DFT results

formula  space group  case  method  computed electronic band gap [eV]  experiment
PtNiGeSi  Pm  under biaxial strain of +2% in the (010) plane  RPBE  0.0  -
B1 LaS  -  at 6 GPa  DFT-PBEsol  0.0  LaS (Fm-3m) at ambient pressure: band gap 0 eV (a metal, no gap)
MoSeTe  -  two-dimensional structure  DFT-r2SCAN  1.3  -
PdNi  Pmmn  spins antiparallel between neighbouring (010) planes  revPBE  0.0  -